Computed values

compound  symmetry  case  method  remark  result  expt.
BaCaTi2O6  P4/mmm  -0.5% [110] uniaxial strain  B3LYP  -  theoretical band gap 3.57 eV  -
SbTaCl8  P2/m  -  r2SCAN meta-GGA  doubtful  conduction-band effective mass 0.65 m_0  -
Hf2Ti2NbN5  Cm  -1% [001] uniaxial strain  DFT (PBEsol)  -  unit cell dimension a 9.715 angstrom; cell length b 4.371 angstrom; cell length c 6.841 angstrom; calculated density 9.851 g/cm3; average distance from each atom to its closest neighbor 2.128 angstrom; minimum first-shell coordination distance d_min of N 2.088 angstrom  -
Y3ScCu4  Im-3m  +0.5% biaxial strain in the (111) plane  DFT (PBE)  -  mean atomic volume 20.3 Å³/atom  -
3C-SiC  F-43m  +0.5% biaxial strain in the (111) plane  PET-OMat-S (machine-learned potential)  -  minimum optical phonon frequency ω_min at the Γ point (imaginary modes negative) 767.1 cm-1  -
Ni6GaSn  P-6m2  -  DFT (PBE)  -  unit cell dimension a 5.214 angstrom; cell length c 4.170 angstrom; calculated density 9.144 g/cm3; average distance from each atom to its closest neighbor 2.536 angstrom; minimum first-shell coordination distance d_min of Ni 2.486 angstrom; d_max from Ni to its first coordination shell 2.728 angstrom  -
cubic tin(II) telluride  -  (001) plane strained biaxially by +2%, remaining dimensions unchanged  DFT (PBEsol)  -  strain energy 9.685 meV per atom; mean in-plane stress (negative in compression) 2.569 GPa  -
CuSbCl4  P2/m  -  DFT-LDA  -  theoretical minimum direct band gap 0.607 eV  -
Sc2InGaO6  P-3m1  -1.5% uniaxial strain along [0001]  DFT (PBE)  -  minimum optical phonon frequency ω_min at the Γ point (imaginary modes negative) 64.75 cm-1; average high-frequency dielectric constant 4.800; directionally averaged long-wavelength refractive index 2.191  -
Al3V3N8  P-6  -1.6% uniaxial strain along [1-100]  DFT (PBEsol)  -  cell length c 3.124 angstrom; calculated density 3.321 g/cm3; average distance from each atom to its closest neighbor 1.774 angstrom; minimum first-shell coordination distance d_min of N 1.726 angstrom; d_max from N to its first coordination shell 1.925 angstrom; ⟨ε⊥⟩ 0.584 %  -
germania  Ima2  -  DFT (PBEsol)  -  calculated density 3.017 g/cm3  GeO2 (phase not stated): density = 4.25 g/cm³
ZrCuSi2  P4/nmm  -1% biaxial strain in the (001) plane  AM05  -  mean atomic volume 14.9 Å³/atom  -
Y6Mn14Fe9  Fm-3m  -  DFT (PBE)  -  net magnetic moment μ 0.07 μB/atom  -
A15 trivanadium silicide  -  biaxial ε∥ = -2%, (001) plane  MACE-MPA-0 (machine-learned potential)  -  strain energy 10.64 meV per atom; mean in-plane stress (negative in compression) -7.241 GPa  -
In2Ga2SSe3  -  isolated sheet, +1.5% in-plane biaxial strain  PET-OMat-S (machine-learned potential)  -  strain energy 3.257 meV per atom; average in-plane stress (tensile positive) 1.022 N/m  -
Co4Ni4Si3Ge  Pm  -2% uniaxial strain along [010]  GFN1-xTB (tight binding)  -  strain energy 0.889 meV per atom; tension-positive uniaxial stress -1.345 GPa  -
zinc-blende cadmium sulphide  -  -  RPBE  -  theoretical band gap 1.11 eV  band gap = 2.5 eV (cubic, direct)
yttria  P-421c  biaxial ε∥ = +2.4%, (110) plane  r2SCAN meta-GGA  -  unit cell dimension a 7.794 angstrom; cell length c 6.047 angstrom; calculated density 4.087 g/cm3; average distance from each atom to its closest neighbor 2.176 angstrom; minimum first-shell coordination distance d_min of Y 2.153 angstrom; d_max from Y to its first coordination shell 2.362 angstrom  unstrained Y2O3 (Ia-3): density = 5.01 g/cm³ (298 K)
GeSi2N4  Cc  -0.5% [010] uniaxial strain  GFN1-xTB (tight binding)  -  strain energy 0.200 meV per atom; tension-positive uniaxial stress -1.175 GPa  -
CdZnSSe  P3m1  biaxial ε∥ = +1.5%, (11-20) plane  GLLB-SC  -  theoretical band gap 1.56 eV  Cd0.5Zn0.5S0.5Se0.5 (wurtzite, P63mc): band gap = 2.45 eV (film, 300 K, optical transmission)
Al2TeSe  R3m  -  DFT-LDA  -  mean atomic volume 27.0 Å³/atom  -
buetschliite (K2CaC2O6)  -  (10-10) plane strained biaxially by -3%, remaining dimensions unchanged  DFT (PBEsol)  -  theoretical band gap 4.45 eV  -
K2As2SnS6  P-3  +1.5% uniaxial strain along [11-20]  GW (G0W0@PBE)  -  theoretical band gap 2.15 eV  unstrained K2As2SnS6 (P-3): band gap = 1.89 eV (powder, diffuse reflectance)
SZO  Cmcm  -  WC  doubtful: it includes the strain energy of another functional's geometry  formation energy -3.52 eV/atom  SrZrO3 (Pnma): formation enthalpy = -1767.3 kJ/mol (298 K)